DFT results

1. Fe2P [Pnma]: vdW-DF-C09 total magnetic moment per atom 0.5 μB per atom [lab value: Fe2P (P-62m): saturation moment per atom 0.98 μB (single crystal, 4.2 K, magnetization along the principal axes)]
2. ordered GaP₀.₂₅As₀.₇₅ [Amm2]: PBEsol B_0 73 GPa